1. bixbyite In2O3: r²SCAN (remark: of the electrons alone, at long wavelengths) RI 2.08, birefringence magnitude 0.000 [experiment: refractive index = 1.95 (at 1250 nm)]
2. SrO2 (space group I4/mmm): vdW-DF-cx unit-cell edge length a 3.521 Å, unit-cell parameter c 6.667 Å [experiment: a = 5.03 Å (CaC2 type, larger face-centred tetragonal cell)]
3. Al2Mn3Si3O12 garnet: SCAN isotropic shear modulus 94.1 GPa, effective isotropic Young modulus Y 240 GPa, isotropic transverse contraction ratio 0.276, elastic constant C11 308 GPa, elastic constant C12 113 GPa, elastic constant C13 113 GPa [experiment: shear modulus = 96.3 GPa (spessartite, garnet, single crystal, 298 K, 95 mol% spessartite), Poisson's ratio = 0.274 (garnet, single crystal, 298 K, Hill average of single-crystal constants, resonance), C11 = 309.5 GPa (spessartite, garnet, single crystal, 298 K, 95 mol% spessartite), C12 = 113.5 GPa (spessartite, garnet, single crystal, 298 K, 95 mol% spessartite)]
4. Cs3Bi2I6Cl3 (space group P-3m1): rVV10 formation energy per atom -1.20 eV atom⁻¹
5. orthorhombic FeHoO3: r2SCAN+D4 (remark: 4f moments left out) local spin moment on Fe 3.79 μ_B [experiment: ordered moment = 4.6 μB (for Fe, neutron diffraction)]
6. Cu2CsI3 (space group Cmcm, no. 63): MS2 unit-cell edge length a 10.304 Å, unit-cell edge length b 13.492 Å, unit-cell parameter c 6.059 Å [experiment: a = 10.505, b = 13.147, c = 6.072 Å (diffraction, on the paper's own axes)]
7. Pb2RbBr5 (space group I4/mcm, no. 140): HSE06 theoretical minimum direct energy gap 4.18 eV [experiment: optical gap = 3.42 eV (polarized optical absorption edge)]
8. LiCsSO4 (space group Pnma, no. 62): vdW-DF-cx formation energy per atom -1.98 eV atom⁻¹
9. lacunar spinel V4AlS8 (space group F-43m, no. 216): rev-vdW-DF2 net magnetization 0.08 μB per atom
10. V6BaO11 (space group P63/mmc, no. 194): r2SCAN+rVV10 energy of cohesion 6.35 eV atom⁻¹
11. zircon-type VHoO4: revTPSS cell volume per atom 13.2 Å^3/atom [experiment: volume = 13.30 Å³/atom (diffraction)]
12. rock-salt KCl (space group Fm-3m): PBE+D3 (remark: without LO-TO splitting) highest optical phonon frequency at Γ 144 cm-1 [experiment: highest zone-centre phonon = 145.4 cm⁻¹]
13. gamma-AlTi (space group P4/mmm, no. 123): rVV10 net magnetization 0.00 μB per atom
14. CsCl-type PdLu: r²SCAN unit-cell edge length a 3.428 Å [experiment: a = 3.415 Å (diffraction)]
15. kyawthuite (BiSbO4): LAK formation energy per atom -1.52 eV atom⁻¹
16. Mn2Al3Si3O11(OH)3 (space group P21/m): LDA isotropic shear modulus 84.6 GPa, effective isotropic Young modulus Y 215 GPa, isotropic transverse contraction ratio 0.270, elastic constant C11 244 GPa, elastic constant C12 104 GPa, elastic constant C13 94.3 GPa
17. scheelite-type MoCaO4 (space group I41/a, no. 88): r2SCANh formation energy per atom -2.73 eV atom⁻¹ [experiment: formation enthalpy = -1544.6 kJ/mol (298 K)]
18. NiPr (space group Cmcm, no. 63): HSEsol unit-cell edge length a 3.738 Å, unit-cell edge length b 10.427 Å, unit-cell parameter c 4.391 Å [experiment: a = 3.831, b = 10.543, c = 4.369 Å (diffraction, on the paper's own axes)]
19. Pb2MnO4 (space group P-421c): PBEsol cell volume per atom 14.9 Å^3/atom [experiment: volume = 14.98 Å³/atom (diffraction)]
20. Mn2BiO5 (space group Pbam, no. 55): BLYP local spin moment on Mn 3.02 μ_B
21. NbSe3 (space group P21/m, no. 11): optB86b-vdW elastic constant C33 97.2 GPa, elastic constant C44 32.0 GPa, elastic constant C66 18.2 GPa
22. monazite LaPO4: r2SCAN+D4 isotropic shear modulus 55.3 GPa, effective isotropic Young modulus Y 144 GPa, isotropic transverse contraction ratio 0.300, elastic constant C11 259 GPa, elastic constant C12 75.0 GPa, elastic constant C13 71.9 GPa [experiment: shear modulus = 58 GPa (polycrystal), Young's modulus = 133 GPa (polycrystal), Poisson's ratio = 0.28 (monazite)]
23. CeN (space group Fm-3m): PBE+D3 local spin moment on Ce 0.16 μ_B
24. InKS2 (space group C2/c, no. 15): PBE cell volume per atom 29.4 Å^3/atom [experiment: volume = 27.91 Å³/atom (diffraction)]
25. rocksalt YbSe (space group Fm-3m, no. 225): PBEsol cell volume per atom 23.4 Å^3/atom [experiment: volume = 26.09 Å³/atom (diffraction)]
26. rocksalt BaS (space group Fm-3m, no. 225), using the r2SCAN-rVV10 relaxed structure: PBE0 theoretical minimum direct energy gap 3.95 eV [experiment: smallest direct gap = 3.94 eV (NaCl structure, 2 K, at X)]
27. wurtzite-stannite MgCu2SiS4: PBEsol unit-cell edge length a 7.527 Å, unit-cell edge length b 6.349 Å, unit-cell parameter c 6.133 Å [experiment: a = 7.563, b = 6.448, c = 6.179 Å (single crystal, single-crystal X-ray diffraction, on the paper's own axes)]
28. Ru2USi2 (space group I4/mmm, no. 139): LDA (remark: without LO-TO splitting) highest optical phonon frequency at Γ 475 cm-1 [experiment: highest zone-centre phonon = 434 cm⁻¹ (body-centred tetragonal, single crystal, 300 K, Raman scattering)]
29. Ga2Na2GeS6 (space group Fdd2, no. 43): r2SCAN+rVV10 formation energy per atom -0.96 eV atom⁻¹
30. ilmenite FeTiO3 (space group R-3): PBEsol net magnetization 0.80 μB per atom
31. CePO4 (space group P21/c, no. 14): optB88-vdW theoretical band gap 0.24 eV
32. Hg3Cs2I8 (space group Cm, no. 8): revPBE+D3 (remark: it relaxed far from the starting structure) unit-cell edge length a 7.370 Å, unit-cell edge length b 21.881 Å, unit-cell parameter c 7.614 Å, angle β between lattice vectors a and c 109.56 °